In4NPAs2 (space group Pm, No. 6), -1.2% uniaxial deformation along [010] by DFT-PBE → energy relative to the unstrained cell 0.959 meV/atom, uniaxial stress, positive in tension -0.970 GPa
8H-zinc sulfide by MACE-MPA-0 (machine-learned potential) → volume 20.2 Å³ per atom; vs expt.: volume = 19.71 Å³/atom (8-layer polytype, diffraction)
Ba2LaAg5Se6 (space group C2/m, No. 12) by DFT-PBEsol → density 6.691 g/cm³, mean distance to the nearest neighbour 2.718 Å, lattice constant a 14.21 Å, lattice constant b 4.399 Å, lattice constant c 11.34 Å, β of the conventional cell 92.34 °
Zr3Nb3CN5 (space group Cm), on the lattice of Ta3Nb3CN5 by DFT-PBEsol → mean distance to the nearest neighbour 2.159 Å, mean distance from the Zr site to its 6 nearest neighbours 2.219 Å
GeSnS3Se (space group P3m1), -3% biaxial strain in the (0001) plane by r2SCAN+D3(BJ) → volume 21.2 Å³ per atom
monoclinic Cu6Sn5, +3% biaxial strain parallel to (001), zero out-of-plane strain by DFT (LDA) → density of states within about 0.4 eV of the Fermi level 0.338 states/eV per atom, energy relative to the unstrained cell 21.70 meV/atom, mean in-plane stress, positive in tension 6.325 GPa
SiGeO4 (space group Cmmm, No. 65), biaxial ε∥ = -0.75%, (001) plane by DFT-PBEsol → lattice constant a 6.017 Å, lattice constant b 6.083 Å, lattice constant c 2.797 Å, density 5.343 g/cm³, mean distance to the nearest neighbour 1.802 Å, shortest distance from O to its first shell of neighbours 1.783 Å
Zr2SnPtSe8, two-dimensional (2D) nanosheet, +1.6% uniaxial strain along the shortest lattice vector by HSE06@PBE (remark: doubtful: the k-points may have missed a band edge, or a crossing of bands) → electron affinity 4.93 eV
In2PAs (space group P-4m2, No. 115) by GW (G0W0 from PBE) → computed band gap 0.58 eV
Ge3S4Se2 (space group P-3m1, No. 164) by PBE+D3(BJ) → volume 20.3 Å³ per atom
MgZn3O4 (space group Amm2, No. 38) by DFT-PBE → energy relative to the I-42m order 0.874 meV/atom
MnGa4 (space group Im-3m, No. 229), +3.6% biaxial strain parallel to (001), zero out-of-plane strain by PET-OMat-S (machine-learned potential) → energy relative to the unstrained cell 25.85 meV/atom, mean in-plane stress, positive in tension 5.942 GPa
bismuth selenobromide (space group Pnma, No. 62), +0.8% uniaxial deformation along [100] by PBE+D3(BJ) → volume 29.2 Å³ per atom
body-centered tetragonal tin (space group I4/mmm, No. 139) by PET-MAD-S 1.6 (machine-learned potential) → shear modulus (Hill average) 5.29 GPa, Young's modulus (Hill average) 15.23 GPa, elastic constant C11 55.01 GPa, elastic constant C12 52.35 GPa, elastic constant C13 43.60 GPa, elastic constant C33 39.87 GPa; vs expt.: Sn (β (tetragonal), I41/amd): Young's modulus = 44 GPa; Sn (β, I41/amd): shear modulus = 18.4 GPa (293 K)
gallium phosphide, two-dimensional (2D) nanosheet, constrained to the GaAs lattice by r2SCAN+D4 → electron affinity 4.63 eV
PtS (space group P42/mmc), +3% biaxial strain in the (100) plane by DFT (LDA) → computed band gap 0.00 eV; vs expt.: unstrained PtS (P42/mmc): optical gap = 1.4 eV (at an unstated temperature, by diffuse reflectance)
AgIn (space group C2/m, No. 12), biaxial ε∥ = +1.5%, (001) plane by r2SCAN+SOC → volume 21.4 Å³ per atom
Sr2LaVO6 (space group I4/m, No. 87) by PBE+U → largest spin moment on one atom 0.000 μB
LaOF (space group F-43m) by r2SCAN+rVV10 → bulk modulus 133 GPa
Pd2Co2GeSi (space group P-6m2, No. 187) by DFT-r2SCAN (remark: not the ground state; doubtful) → formation energy -0.16 eV per atom
MgSc4CdAl2 (space group R-3m, No. 166) by DFT (LDA) → formation energy -0.36 eV per atom
SrSnS2 (space group Pmm2, No. 25) by DFT-PBEsol (remark: without LO-TO splitting) → highest zone-center phonon 236 cm⁻¹
anatase hafnium oxide (space group I41/amd, No. 141) by PBE0+D3(BJ)-ATM → computed band gap 6.91 eV; vs expt.: HfO2 (phase not stated): band gap = 5.55 eV
Tm2Mn12GaGe11 (space group P6mm, No. 183) by DFT-PBE → lattice constant a 5.165 Å, lattice constant c 16.26 Å